Within r2SCAN meta-GGA, trigonal La₃Sb₂S (P3̄m1, no. 164) is found to have a bulk modulus of 62 GPa.
Within r2SCAN meta-GGA, Mg3MnNi2 (Fd-3m) is found to have a bulk modulus of 76 GPa.
Within r2SCAN meta-GGA, In4GeS4 (Pa-3) is found to have a bulk modulus of 33 GPa.
Within r2SCAN meta-GGA, hexagonal PtTi₃N₂ (P6₃/mmc, no. 194) is found to have a bulk modulus of 246 GPa.
tetragonal Sr₂SiO₃Cl₂ (I4/m, no. 87) was studied in r2SCAN meta-GGA, where its bulk modulus equals 63 GPa.
Within r2SCAN+rVV10, orthorhombic CsLiLa₂S₄ (Cmcm, no. 63) is found to have a bulk modulus of 47 GPa.
Within r2SCAN meta-GGA, monoclinic Na₅Hf₂F₁₃ (C2/m, no. 12) is found to have a bulk modulus of 52 GPa.
monoclinic MnCu₅ (C2/m, no. 12) was studied in r2SCAN meta-GGA, where its bulk modulus equals 145 GPa.
Experimentally, Zn(IO3)2 (P21) has a bulk modulus of 21.6 GPa (powder, high-pressure X-ray diffraction). Within r2SCAN+U+rVV10, monoclinic zinc iodate (P2₁, no. 4) is found to have a bulk modulus of 44 GPa.
hexagonal ZrCo₆Ge₆ (P6/mmm, no. 191) was studied in r2SCAN meta-GGA, where its bulk modulus equals 189 GPa.
Within r2SCAN meta-GGA, tetragonal Ir₃Ge (I4/mcm, no. 140) is found to have a bulk modulus of 303 GPa.
cubic Sr₄Bi₃ (I4̄3d, no. 220) was studied in r2SCAN meta-GGA, where its bulk modulus equals 31 GPa.
tetragonal LiZn₂InSe₄ (I4̄2m, no. 121) was studied in r2SCAN+rVV10, where its bulk modulus equals 51 GPa.
BaZnCoF7 (P21/c) was studied in r2SCAN+U, where its bulk modulus equals 66 GPa.
tetragonal AlCrSbO₆ (P4̄2₁m, no. 113) was studied in r2SCAN meta-GGA, where its bulk modulus equals 233 GPa.
ReMnRh6 (P4/mmm) was studied in r2SCAN meta-GGA, where its bulk modulus equals 257 GPa.